copper aluminum dioxide in R3m; LDA; volume per atom 11 Å³/atom [measured: CuAlO2 (R-3m): volume = 10.04 Å³/atom (diffraction)]
CdZnSSe in Pmm2, +2.4% axial strain in the [010] direction; CHGNet 0.3.0 (machine-learned potential); volume per atom 25 Å³/atom
PtPd2Ni3Si3 in Pm, (001) biaxial strain, ε = +2%; PBE; volume per atom 13 Å³/atom
CsW2P2 in I4/mmm; MACE-MPA-0 (machine-learned potential); volume per atom 22 Å³/atom
Nb2TiVO8 in Cm, +0.75% uniaxial strain along [001]; CHGNet 0.3.0 (machine-learned potential); volume per atom 13 Å³/atom
La2NCl3 in Ibam, -0.5% biaxial strain in the (001) plane; PET-MAD-S 1.6 (machine-learned potential); volume per atom 24 Å³/atom
body-centered cubic palladium; SevenNet-l3i5 (machine-learned potential); volume per atom 16 Å³/atom [measured: Pd (Fm-3m): volume = 14.71 Å³/atom (diffraction)]
TiRuFe2O6 in R3; PBE; volume per atom 10 Å³/atom
ideal β-cristobalite germanium(IV) oxide in Fd-3m; PET-MAD-S 1.6 (machine-learned potential); volume per atom 21 Å³/atom [measured: GeO2 (P42/mnm): volume = 9.26 Å³/atom (diffraction)]
MnFePtNi in Cmmm; PET-OMat-S (machine-learned potential); volume per atom 12 Å³/atom
PtSeTe in P3m1, P3m1 site ordering, fraction of unlike pairs = 75%; PBE+D3(BJ); volume per atom 22 Å³/atom
SnSiO4 in F-43m; r2SCAN; volume per atom 22 Å³/atom
ZrMoTe4 in Pmn21; rev-vdW-DF2; volume per atom 28 Å³/atom
anatase (titanium(IV) oxide), (001) biaxial strain, ε = +1%; LDA; volume per atom 11 Å³/atom [measured: unstrained TiO2 (I41/amd): volume = 11.36 Å³/atom (diffraction)]
Ba2TiRuO6 in P4/mmm; PET-OMat-S (machine-learned potential); volume per atom 13 Å³/atom
TaWS3Se in P3m1; PBE+D3(BJ); volume per atom 19 Å³/atom
marcasite-type ruthenium diarsenide in Pnnm; AM05; volume per atom 17 Å³/atom [measured: volume = 16.61 Å³/atom (diffraction)]
MoReSe4 in P-6m2; PBE+D3(BJ); volume per atom 19 Å³/atom
RuCd2Al in Pm; MACE-MPA-0 (machine-learned potential); volume per atom 20 Å³/atom
ZrTaSiGe in Pmm2, (010) biaxial strain, ε = +0.5%; PET-OMat-S (machine-learned potential); volume per atom 18 Å³/atom
HfZr3O8 in Amm2, (001) biaxial strain, ε = +3%; PBEsol; volume per atom 12 Å³/atom
WMoO6 in P21, -3% biaxial strain in the (001) plane; r2SCAN; volume per atom 14 Å³/atom
InPtZn in Imma, +2.4% uniaxial strain along [001]; PBEsol; volume per atom 17 Å³/atom
Mg3ZnO4 in Pm-3m, (001) biaxial strain, ε = -1.6%; rigid-ion Morse (force field); volume per atom 9 Å³/atom
MnCo2NiB4 in Pm; PBEsol; volume per atom 8 Å³/atom
rocksalt scandium(III) nitride in Fm-3m, at 5 GPa; PET-OMAD-S (machine-learned potential); volume per atom 11 Å³/atom [measured: ScN (Fm-3m) at ambient pressure: volume = 10.94 Å³/atom (diffraction)]
BaSrCuO3 in Imm2; SevenNet-l3i5 (machine-learned potential); volume per atom 16 Å³/atom
SrRh2P2 in I4/mmm; PBEsol; volume per atom 18 Å³/atom
Sr2ZrSnO6 in P4/m, (110) biaxial strain, ε = +1%; PET-OMat-S (machine-learned potential); volume per atom 14 Å³/atom
SiGe in P3m1; PBEsol; volume per atom 21 Å³/atom
PbGe in P63mc; PBEsol; volume per atom 31 Å³/atom
MnFeNi6 in P4/mmm; LDA; volume per atom 10 Å³/atom